According to PET-OMat-S (machine-learned potential), ordered Al2.5In1.5PNSb2 (space group Cm) has a bulk modulus of 62 GPa.

At the DFT-PBE level, NbTa2CN2 (space group Amm2) shows a lattice constant a of 2.926 Å, a lattice constant b of 9.226 Å, a lattice constant c of 5.225 Å, a density of 11.65 g/cm³ and a mean distance to the nearest neighbour of 2.108 Å.

At the HSE06@PBE level, zinc-blende ZnS (space group F-43m) (-0.5% biaxial strain in the (001) plane) shows a calculated band gap of 3.42 eV. Measurements on unstrained ZnS (cubic, F-43m) find a band gap of 3.8 eV (single crystal).

According to HSE06@PBE, ordered Hf0.5Zr0.5Se2 (space group C2/m) (remark: doubtful: the step to a band edge, which was taken from another method's bands, may not hold here) has a calculated smallest direct gap of 0.944 eV.

According to GFN1-xTB (tight binding), Mo3ReS8 (space group Imm2) (+1.2% uniaxial strain along [100]) (remark: doubtful: it relaxed to a cell whose proportions differ from the given one's by over 8%) has a calculated band gap of 0.00 eV.

At the revPBE level, ScGa2AlN4 (space group Pm) (+1% uniaxial strain along [010]) (remark: doubtful) shows a hole mass (harmonic mean over directions) of 4.629 m_e.

At the SevenNet-0 (machine-learned potential) level, NaLaZr2O6 (space group Imm2) (+1.2% biaxial strain in the (001) plane) (remark: without LO-TO splitting) shows a highest zone-center phonon of 737 cm⁻¹.

According to DFT-PBEsol, ZrGe3O8 (space group Cm) has a density of 5.263 g/cm³, a mean distance to the nearest neighbour of 1.897 Å, a lattice constant a of 10.34 Å, a lattice constant b of 3.785 Å, a lattice constant c of 7.546 Å and a β of the conventional cell of 110.9 °.

According to DFT-PBEsol, Sn4Ge2Se3Te3 (space group P2/m) (at 2 GPa) has a volume of 26.0 Å³ per atom.

At the PET-OMat-S (machine-learned potential) level, a two-dimensional (2D) nanosheet of ordered W0.5Mo0.5SSe (+1.6% biaxial strain in its plane) shows an energy relative to the unstrained cell of 6.671 meV/atom and a mean in-plane stress, positive in tension of 2.134 N/m.

According to MACE-MPA-0 (machine-learned potential), NbSiC2 (space group P63mc) has a formation energy of 0.06 eV per atom.

At the DFT-PBE level, stannite SnMnCu2S4 (space group I-42m) (+1.5% biaxial strain in the (100) plane, other dimensions held) shows a magnetic moment of 0.62 μB per atom. Experiment gives unstrained SnMnCu2S4 (I-42m) a saturation moment per atom of 0.5875 μB (in a saturating field, 1.4 K, vibrating-sample magnetometry).

According to GFN1-xTB (tight binding), VTi7 (space group P-6m2) (+1% biaxial strain in the (0001) plane) has an energy relative to the unstrained cell of 3.698 meV/atom and a mean in-plane stress, positive in tension of 2.602 GPa.

According to DFT-PBE, Fe2CuAuAs2 (space group P-4m2) has a volume of 15.2 Å³ per atom.

According to rev-vdW-DF2, a two-dimensional (2D) nanosheet of GeSb2Se4 (remark: doubtful) has an ionization energy of 5.81 eV.

According to PET-OMAD-S (machine-learned potential), Cu4Ni (space group C2/m) (-1.5% biaxial strain in the (001) plane) has a volume of 10.9 Å³ per atom.

At the DFT-PBE level, AuCs (space group Pm-3m) (-2.25% uniaxial strain along [111]) shows a volume of 41.3 Å³ per atom. Experimentally, unstrained AuCs (Pm-3m) has a volume of 38.60 Å³/atom (293 K, diffraction).

According to PBE+rVV10L, AgPt3 (space group Pm-3m) (on the lattice of Pt3Zn) (remark: doubtful) has a density of states within about 0.2 eV of the Fermi level of 0.883 states/eV per atom.

At the PBE+U level, MnTl4AgF9 (space group Pmc21) shows a largest spin moment on one atom of 3.000 μB.

At the DFT-PBEsol level, NaOH (space group R3m) (+2.25% shear strain between [0001] and [11-20]) shows a calculated smallest direct gap of 3.374 eV.

At the rVV10 level, a sheet of CoCl2 shows an electron affinity of 6.11 eV.

At the SCAN level, Cs2SnAs2 (space group Ibam) shows an electron effective mass of 0.21 electron masses.

At the DFT-PBE level, Ir3NiSi8 (space group R-3m) shows a volume of 15.3 Å³ per atom.

At the DFT-PBEsol level, Sr2ZrTiO6 (space group I4/m) (-1% uniaxial strain along [001]) shows an energy relative to the unstrained cell of 1.181 meV/atom and a uniaxial stress, positive in tension of -3.041 GPa.